Within DFT-LDA, rock-salt zinc telluride (Fm-3m, No. 225) is found to have a V/N of 22.3 Å³ per atom. When ZnTe (F-43m) is measured, the volume is 28.22 Å³/atom (diffraction).
Pb2HfTiO6 (I4mm) was studied in DFT (PBE) (remark: doubtful), where its m_e* equals 0.91 m0.